Computed values

[HSE06] monoclinic Bi2RbCsS4 (#5), +3.6% shear strain between [100] and [010]: min. optical phonon freq. at Γ (imag. as negative) = 35.19 cm-1
[PBEsol] tetragonal WRuO4 (#109): Debye temperature (elastic) = 514.7 K
[TM] tetragonal AlMoSb (#107): average volume per atom = 16.8 Å³ per atom
[r2SCAN] monoclinic SnGe2S6 (#15): density ρ = 3.327 g cm⁻³, avg. NN distance rNN = 2.239 Å, a = 12.99 Å, lattice parameter b = 12.99 Å, unit-cell parameter c = 5.999 Å, lattice parameter β (conventional cell) = 115.9 deg
[optPBE-vdW] NiSiGe (F-43m): mean density of states in a window of roughly ±0.2 eV centred on EF = 0.353 states/eV per atom, average electron speed at the Fermi level = 7.698 10⁵ m/s, shear modulus (VRH average) = 33.28 GPa, Young's modulus (Voigt–Reuss–Hill average) = 90.89 GPa, elastic tensor component C11 = 148.1 GPa, elastic tensor component C12 = 94.97 GPa
[r2SCAN] tetragonal GeSi6C7 (#119): average volume per atom = 10.5 Å³ per atom
[PBEsol] Sr4Te3 (R-3m), +1% uniaxial strain along [11-20] (remark: without LO-TO splitting): top zone-centre optical mode = 148 cm-1
[r²SCAN+rVV10] tetragonal Zn2MnBa2As2O2 (#139), +1% biaxial strain in the (001) plane: average volume per atom = 19.2 Å³ per atom
[PBEsol] tetragonal Cd3Ni2Pd (#123): mean density of states in a window of roughly ±0.4 eV centred on EF = 0.428 states/eV per atom, maximum phonon frequency at Γ (simulation cell) = 210.9 cm-1
[MS0] gamma-CuBr (F-43m), at 0.5 GPa: average volume per atom = 22.4 Å³ per atom; vs experiment: CuBr (F-43m) at ambient pressure: volume 23.09 Å³/atom (diffraction)
[r²SCAN+SOC] orthorhombic AgCdCaBa (#38): average volume per atom = 33.8 Å³ per atom
[PET-MAD-S 1.6+D3(BJ) (machine-learned potential)] rock salt BaTe, +0.75% biaxial strain in the (001) plane: average volume per atom = 43.4 Å³ per atom; vs experiment: unstrained BaTe (Fm-3m): volume 42.62 Å³/atom (diffraction)
[WC] tetragonal SnZn2AuLa (#107) (remark: without LO-TO splitting): top zone-centre optical mode = 200 cm-1
[r2SCAN] L12 CuAu3, +3.6% shear strain between [110] and [001] (remark: doubtful: the k-mesh, or the interpolation on it, may be too coarse): mean density of states in a window of roughly ±0.2 eV centred on EF = 0.302 states/eV per atom, average electron speed at the Fermi level = 9.164 10⁵ m/s
[vdW-DF] hexagonal TaGe (#187): mean density of states in a window of roughly ±0.2 eV centred on EF = 0.474 states/eV per atom, average electron speed at the Fermi level = 5.849 10⁵ m/s
[PBEsol] NiCuPb2 (P-3m1): Debye temperature (elastic) = 214.7 K
[PBEsol] tetragonal Al4Zn3Ca (#123): average volume per atom = 18.2 Å³ per atom
[HISS] Ta2Pd5RuSi4 (I4/mmm): computed band gap = 0.00 eV
[r2SCAN] tetragonal ordered PbS0.5Se0.5 (#141): min. optical phonon freq. at Γ (imag. as negative) = -27.83 cm-1
[PBEsol] MgInBr2Cl (P4/mmm), +1% uniaxial strain along [110]: computed band gap = 2.57 eV
[r2SCAN] trigonal Lu2O2Te (#164): effective mass of electrons = 0.36 mₑ
[MACE-MPA-0 (machine-learned potential)] tetragonal Ni2CuMo (#119): min. optical phonon freq. at Γ (imag. as negative) = 147.8 cm-1
[AM05] tetragonal CuNa2CsO2 (#139): incompressibility = 41 GPa
[HSE06] hexagonal RbBrF2 (#194), +1% biaxial strain in the (0001) plane: a = 4.638 Å, unit-cell parameter c = 12.13 Å, density ρ = 2.990 g cm⁻³, avg. NN distance rNN = 2.191 Å, d_min(Br–first shell) = 1.959 Å, maximum first-shell bond length around bromine = 1.959 Å